Formula & Space group & Theory & Result & experiment \\
\hline
tetragonal sodium thioarsenate & P$\bar{4}$2$_{1}$c, No. 114 & PBEsol & density 2.637 g/cc; average distance from each atom to its closest neighbor 2.437 Å; a 6.968 Å; cell length c 7.059 Å; average nearest-neighbor distance around As (CN = 4) 2.189 Å & a = 7.041, c = 7.142 Å (298 K, powder XRD) \\
monoclinic Ga$_{3}$AsP$_{2}$O$_{12}$ & C2, No. 5 & r2SCAN & E$_{form}$ -2.12 eV/atom & - \\